| Compound | Symmetry | System | Method | Calculated band gap [eV] | measured |
|---|---|---|---|---|---|
| HgPb2S5Sn2 | Cm, monoclinic | Cm order with 14% unlike pairs | HSE06 | 1.02 | - |
| Ba3In2As2P2 | Cm | +0.75% biaxial strain in the (001) plane | evGW@r2SCAN | 0.81 | - |
| AgBiS2 | R-3m | - | r2SCAN | 0.77 | AgBiS2 (alloy, Fm-3m): band gap = 0.79 eV (photothermal deflection spectroscopy) |
| AgTa2 | Fmmm, orthorhombic | - | HSE06 | 0.00 | - |
| Cd3Mg3S4Se2 | C2/m, monoclinic | - | HSE06 | 1.81 | - |
| FeGaMnW | F-43m, cubic | - | TPSS | 0.00 | - |
| BiNb2Ni | P2_1/m, monoclinic | +1% biaxial strain in the (010) plane, other dimensions held | PBEsol | 0.00 | - |
| ordered Hg0.4Cd0.6S0.2Se0.8 | R3m, rhombohedral | - | HSE06 | 0.64 | - |
| bismuthinite (bismuth sulphide) | Pnma, orthorhombic | +3% biaxial strain in the (100) plane | CAM-B3LYP | 4.56 | unstrained Bi2S3 (orthorhombic, Pnma): band gap = 1.3 eV |
| Cu3Ni2Ru | Pm, monoclinic | -1% biaxial strain in the (010) plane | HSE06 | 0.00 | - |
| I4KSb | C2/m, monoclinic | +1.5% biaxial strain in the (100) plane, other dimensions held | HSE06+D3 | 2.01 | - |
| Al2La6NO | Fm-3m, cubic | -3% biaxial strain in the (110) plane | HSE06 | 0.00 | - |
| Sn3Te4 | R-3m | +1.5% biaxial strain in the (0001) plane, other dimensions held | LAK | 0.00 | - |
| RbNaRuF6 | P312 | - | PBEsol+DMFT | 1.05 | - |
| BiSc4Se3 | Fmmm, orthorhombic | - | HSEsol | 0.00 | - |
| InPt3 | I4/mmm, tetragonal | +2.4% uniaxial strain along [110], other dimensions held | LDA | 0.00 | unstrained InPt3 (Cu3Au type, Pm-3m): band gap = 0 eV (a metal, no gap) |
| Zn3Pb5Se4Te4 | Cm | on the lattice of Zn3Hg5Se4Te4 | r2SCAN | 0.60 | - |
| CN4Si2 | Aea2, orthorhombic | -4.5% biaxial strain in the (010) plane | GLLB-SC | 7.11 | - |
| ordered Si0.5Sn0.5 | F-43m, cubic | +1.5% biaxial strain in the (111) plane | GW (G₀W₀@r2SCAN) | 0.73 | - |
| ordered AlSe0.25S0.75 | P1, triclinic | on the lattice of Ga4SeS3 | r2SCAN0 | 2.76 | - |
| Ag2CdGeSeTe3 | Aem2, orthorhombic | Cm order with 42% unlike pairs | CAM-B3LYP | 2.92 | - |
| CaO2 | I4/mmm | at 4 GPa | HSE06 | 4.92 | - |
| TiNiCu4Al2 | Pmmm | - | r2SCAN | 0.00 | - |
| SrPb2Te3 | P-3m1 | - | LDA (VWN) | 1.12 | - |